First-principles data

formula; space group; case; functional; mean atomic volume [A^3/atom]; measured
AlZnPO; P1; no spin; r2SCAN+rVV10; 15.8; -
NiTe; P-3m1; -; r2SCAN+rVV10; 21.9; NiTe (P63/mmc): volume = 18.15 Å³/atom (diffraction)